DFT results

- SiGe3O8 (space group P1): DFT-PBEsol energy of formation -1.9 eV/atom
- Ga2S2Te (space group I4_1md, no. 109), neutral Ga interstitial, 30-atom simulation cell, with respect to the elemental phases: BLYP (remark: doubtful: it includes the strain energy of another functional's geometry) defect formation energy 1.8 eV
- Mn3Cd2Te5 (space group Cm, no. 8), Sb atom occupying a Te lattice site (site 4 of 5), 1/15 substitution: PET-OMat-S (machine-learned potential) (remark: not the ground state) substitution energy 1.2 eV
- Sc2Ni2SnTe (space group R3m), (11-20) surface, 6.4 Å film: DFT (LDA) work function 4.1 eV
- NiLaBN(001) (space group P4/nmm, no. 129), 14.9 Å thick film: RPBE work function 2.1 eV
- In5N2P3 (space group Imm2, no. 44): DFT-PBEsol bulk modulus 82 GPa
- Ga2PtFe(110) (space group P4/mmm, no. 123), 10.5 Å thick film: DFT (LDA) (remark: doubtful) density of states within about 0.2 eV of the Fermi level 0.713 states/eV per atom
- AlInB2P4 (space group R3m, no. 160): DFT (r2SCAN) lattice constant a 3.602 Å, lattice constant c 36.42 Å
- D022 vanadium trialuminide (space group I4/mmm, no. 139), In atom occupying an Al lattice site (site 1 of 2), 1/27 substitution: DFT (r2SCAN) lattice constant a 3.763 Å, lattice constant c 8.277 Å, mean distance from the doped site to its 12 nearest neighbours 2.797 Å, change in volume per atom 1.439 %
- In5P4As(100) (space group Imm2, no. 44), 8.5 Å thick film: DFT-PBE electron affinity 4.0 eV
- AlGaN2(11-20) (space group P3m1, no. 156), 6.3 Å thick film: HSE06@PBE theoretical band gap 3.5 eV
- Al4CuRh(100) (space group I422, no. 97), 6.0 Å thick film: DFT-PBE (remark: doubtful: it includes the strain energy of another functional's geometry) surface energy 1.6 J/m2
- WSTe (space group R3m, no. 160): PBE0@PBE theoretical band gap 1.5 eV
- Ru2GeSi(100) (space group P2_1, no. 4), 4.8 Å thick film: DFT (r2SCAN) work function 4.5 eV
- NbTaAsP (space group Imm2, no. 44): PW91 density of states within about 0.4 eV of the Fermi level 0.230 states/eV per atom
- fcc gold: DFT-PBE volume 18 Å³/atom; vs experimental value: volume = 16.96 Å³/atom (diffraction)
- In (space group P63/mmc), (0001) surface, 13.8 Å film: DFT-PBE density of states within about 0.2 eV of the Fermi level 0.585 states/eV per atom
- C15 Ir2Y (space group Fd-3m, no. 227), Sc atom occupying an Y lattice site, 1/8 substitution: DFT-PBEsol substitution energy 0.2 eV
- rock-salt lead telluride (space group Fm-3m, no. 225), I atom occupying a Te lattice site, 1/16 substitution: DFT-PBEsol theoretical widest gap near the Fermi level 0.455 eV, theoretical gap between filled and empty levels 0.000 eV; vs experimental value: undoped PbTe (Fm-3m): band gap = 0.31 eV (direct)
- Rb3As5O9 (space group P31m, no. 157), Sn atom occupying an As lattice site (site 1 of 2), 1/10 substitution: PBE+D3 theoretical widest gap near the Fermi level 2.801 eV, theoretical gap between filled and empty levels 0.000 eV
- VTa2C3(001) (space group Immm, no. 71), 18.3 Å thick film: DFT (LDA) density of states within about 0.2 eV of the Fermi level 0.514 states/eV per atom
- NbTiBa2O6 (space group P4/mmm, no. 123), neutral H at an interstitial site, calculated in a cell of 30 atoms: optB88-vdW density of states within about 0.4 eV of the Fermi level 0.244 states/eV per atom
- Hg2Mg3Li3 (space group P-6m2, no. 187), Cu atom occupying a Hg lattice site (site 2 of 2), 1/6 substitution: DFT-PBEsol (remark: doubtful) density of states within about 0.4 eV of the Fermi level 0.342 states/eV per atom
- Pb4TeSSe2 (space group P4mm): PET-MAD-S 1.6 (machine-learned potential) volume 31 Å³/atom
- alpha-titanium trichloride: PBE+D3(BJ) energy of formation -1.7 eV/atom; vs experimental value: formation enthalpy = -691 kJ/mol (α, BiI3 type)
- Sb4Se3Te3 (space group C2/m, no. 12), sheet, number of layers: 1: r2SCAN+D3(BJ) (remark: doubtful) hole mass (harmonic mean over directions) 0.887 m_e
- Al6PN2As3 (space group P31m, no. 157): DFT (r2SCAN) theoretical band gap 0.2 eV
- ZnSnSb2 (zinc tin antimonide) (space group I-42d, no. 122): DFT-PBE (remark: doubtful: it includes the strain energy of another functional's geometry) energy of formation 0.0 eV/atom
- PbGaIn2Sr2 (space group P3m1, no. 156), neutral Ga interstitial, calculated in a cell of 24 atoms: PBE+D3 density of states within about 0.4 eV of the Fermi level 0.374 states/eV per atom
- Al3Ga3As5Sb (space group P3m1, no. 156), neutral vacancy on the Al sublattice (site 2 of 3), 36-atom simulation cell, with respect to the elemental phases: PET-OMat-S (machine-learned potential) defect formation energy 3.5 eV
- Pd2Si (space group P-62m), (10-10) surface, 11.1 Å film: DFT (LDA) mean distance to the nearest neighbour 2.388 Å, distance between the film's outermost nuclei 9.527 Å, shortest distance between two atoms 2.328 Å
- AuSbTe2(11-20) (space group R3m, no. 160), 6.2 Å thick film: DFT-PBE mean distance to the nearest neighbour 2.800 Å, distance between the film's outermost nuclei 4.364 Å, shortest distance between two atoms 2.693 Å